{"compound": "Dy2AlS", "space_group": "Cmcm", "method": "r²SCAN", "mean atomic volume [Å³/atom]": 23}
{"compound": "langasite-type Pb3Mn3(TeO6)(PO4)2", "method": "r²SCAN", "mean atomic volume [Å³/atom]": 15}
{"compound": "Hf2Bi", "space_group": "C2/m", "method": "r²SCAN+D4", "mean atomic volume [Å³/atom]": 23}
{"compound": "Fe2GaSi", "space_group": "P4/mmm", "method": "r²SCAN", "mean atomic volume [Å³/atom]": 11}
{"compound": "CaSbS2Br", "space_group": "C2/m", "method": "r²SCAN+rVV10", "mean atomic volume [Å³/atom]": 27}
{"compound": "HfOS", "space_group": "P213", "method": "r²SCAN+rVV10", "mean atomic volume [Å³/atom]": 15}
{"compound": "YbCuW2O8", "space_group": "P2/c", "method": "r²SCAN+U", "mean atomic volume [Å³/atom]": 12, "experiment": "volume = 12.07 Å³/atom (diffraction)"}
{"compound": "chalcopyrite MgSiAs2", "system": "no spin", "method": "r²SCAN+rVV10", "mean atomic volume [Å³/atom]": 23}
{"compound": "GdAuTe2", "space_group": "P-421m", "method": "r²SCAN", "mean atomic volume [Å³/atom]": 29}
{"compound": "antifluorite Li2Te", "method": "r²SCAN", "mean atomic volume [Å³/atom]": 23, "experiment": "volume = 22.93 Å³/atom (diffraction)"}
{"compound": "CsAsCl4", "space_group": "Pbcm", "method": "r²SCAN", "mean atomic volume [Å³/atom]": 34}
{"compound": "LaPtGe", "space_group": "I41md", "method": "r²SCAN", "mean atomic volume [Å³/atom]": 23}
{"compound": "AgSb2Te4", "space_group": "R-3m", "method": "r²SCAN+rVV10", "mean atomic volume [Å³/atom]": 30}
{"compound": "BiAlS3", "space_group": "P21/m", "method": "r²SCAN+rVV10", "mean atomic volume [Å³/atom]": 25}
{"compound": "LaCoC2", "space_group": "Amm2", "method": "r²SCAN", "mean atomic volume [Å³/atom]": 14}
{"compound": "Sb4Se3SI4", "space_group": "Pm", "method": "r²SCAN+rVV10", "mean atomic volume [Å³/atom]": 32}
{"compound": "KLiBeF4", "space_group": "P63", "method": "r²SCAN", "mean atomic volume [Å³/atom]": 13}
{"compound": "MgMn2I6", "space_group": "P-31m", "method": "r²SCAN+U+rVV10", "mean atomic volume [Å³/atom]": 34}
{"compound": "Tc2Si", "space_group": "Pnma", "method": "r²SCAN", "mean atomic volume [Å³/atom]": 14}
{"compound": "Ba3Ir2O9", "space_group": "R-3c", "method": "r²SCAN", "mean atomic volume [Å³/atom]": 15}
{"compound": "Na2CaI4", "space_group": "Cmmm", "method": "r²SCAN+rVV10", "mean atomic volume [Å³/atom]": 37}
{"compound": "Ag2HgSiSe4", "space_group": "I-42m", "method": "HSE06", "mean atomic volume [Å³/atom]": 26}
{"compound": "HfTaSe4", "space_group": "C2/m", "method": "vdW-DF3-opt2", "mean atomic volume [Å³/atom]": 23}
{"compound": "Ni2SiO4 spinel", "method": "r²SCAN", "mean atomic volume [Å³/atom]": 9, "experiment": "volume = 9.30 Å³/atom (293 K, diffraction)"}
{"compound": "Nb5Se4", "space_group": "I4/m", "method": "r²SCAN", "mean atomic volume [Å³/atom]": 19}
{"compound": "α-BaZn2As2", "space_group": "Pnma", "method": "r²SCAN", "mean atomic volume [Å³/atom]": 23, "experiment": "volume = 23.19 Å³/atom (diffraction)"}
{"compound": "TiTaC2", "space_group": "P4/mmm", "method": "r²SCAN", "mean atomic volume [Å³/atom]": 11}
{"compound": "Ti5Sn3O", "space_group": "P63/mcm", "method": "r²SCAN", "mean atomic volume [Å³/atom]": 17}
{"compound": "NbVO4", "space_group": "Pbcn", "method": "HSE06", "mean atomic volume [Å³/atom]": 11}
{"compound": "Sc2GeTe4", "space_group": "R-3m", "method": "r²SCAN+rVV10", "mean atomic volume [Å³/atom]": 29}
{"compound": "CaRuO4", "space_group": "P-1", "method": "r²SCAN", "mean atomic volume [Å³/atom]": 13}
{"compound": "Li2Cu5Si4O14", "space_group": "P-1", "method": "r²SCAN+U", "mean atomic volume [Å³/atom]": 11, "experiment": "volume = 10.82 Å³/atom (diffraction)"}